Crystal, Symmetry, System, Functional, Remark, Result, measured
HfVO4, Cmmm, "+1.6% uniaxial strain along [100], other dimensions held", r2SCAN+rVV10, -, largest spin moment on one atom 1.018 μB, -
Mn3FeP4O16, Pm, -, PBE+U, -, largest spin moment on one atom 4.340 μB, -
TiVO4, I-4m2, -, HSE06, -, largest spin moment on one atom 0.893 μB, -
gadolinium(III) oxide, Ia-3, -, PBE+U, -, largest spin moment on one atom 6.837 μB, -
Cs2VPbCl6, Fm-3m, -, revPBE, -, largest spin moment on one atom 2.823 μB, -
kalininite (zinc thiochromite), -, -, HSEsol, -, largest spin moment on one atom 3.107 μB, -
RbKMnF4, I4mm, -, HSE06, -, largest spin moment on one atom 4.633 μB, -
Sc3Co4Ge4, Immm, -, PBE, -, largest spin moment on one atom 0.000 μB, -
K2NiC2O6, Fdd2, -, r2SCAN, -, largest spin moment on one atom 1.670 μB, -
double perovskite strontium copper tellurate, -, +0.8% biaxial strain in the (001) plane, PBEsol, -, "largest spin moment on one atom 0.596 μB; energy relative to the unstrained cell 0.861 meV/atom; mean in-plane stress, positive in tension 1.443 GPa", "unstrained Sr2CuTeO6 (I4/m): ordered moment = 0.69 μB (for Cu, at 1.5 K, by neutron diffraction)"
vanadous chloride, C2/m, "-3% biaxial strain in the (001) plane, other dimensions held", PBE+D3(BJ), -, "largest spin moment on one atom 2.411 μB; energy relative to the unstrained cell 11.48 meV/atom; mean in-plane stress, positive in tension -2.953 GPa", -
Rb2LiNiF6, Fm-3m, -, r2SCAN, -, largest spin moment on one atom 2.140 μB, -
Mg2Fe9ZnO16, C222, -, PBE+U, -, largest spin moment on one atom 4.300 μB, -
VPF, Cmmm, -, HSE06, not the ground state, largest spin moment on one atom 1.845 μB, -
ScNiBi, F-43m, on the lattice of YNiBi, PBE, -, largest spin moment on one atom 0.000 μB, -
VSnS4, P3m1, "-2.25% biaxial strain in the (0001) plane, other dimensions held", LDA+U, -, largest spin moment on one atom 1.217 μB, -
TiV2AlC2, P63/mmc, -, PBE, -, largest spin moment on one atom 0.000 μB, -
Ba2GdHg10Zn, Immm, -, PBE+U, -, largest spin moment on one atom 7.070 μB, -
HfVN2F2, Pm, +2.25% shear strain between [100] and [010], HSE06, -, largest spin moment on one atom 0.808 μB, -
Sr5NiV4O14, P1, -, PBE+U, -, largest spin moment on one atom 1.810 μB, -
molybdenum(IV) oxide, Fm-3m, on the lattice of RhO2, PBEsol, -, largest spin moment on one atom 1.773 μB, -
tetrairon mononitride, R-3m, -, PBEsol, doubtful, largest spin moment on one atom 2.468 μB, "Fe4N (E2_1 cubic, Pm-3m): ordered moment = 2.01 μB (for Fe, 3c site)"
silver chromium disulfide, R3m, +2% uniaxial strain along [0001], PBE, -, "largest spin moment on one atom 2.714 μB; energy relative to the unstrained cell 2.485 meV/atom; uniaxial stress, positive in tension 2.261 GPa", "unstrained AgCrS2 (R3m): ordered moment = 2.66 μB (for Cr, 1.5 K, neutron powder diffraction)"
La2FeAlO6, P4/mmm, at 6 GPa, PBE, doubtful, largest spin moment on one atom 2.082 μB, -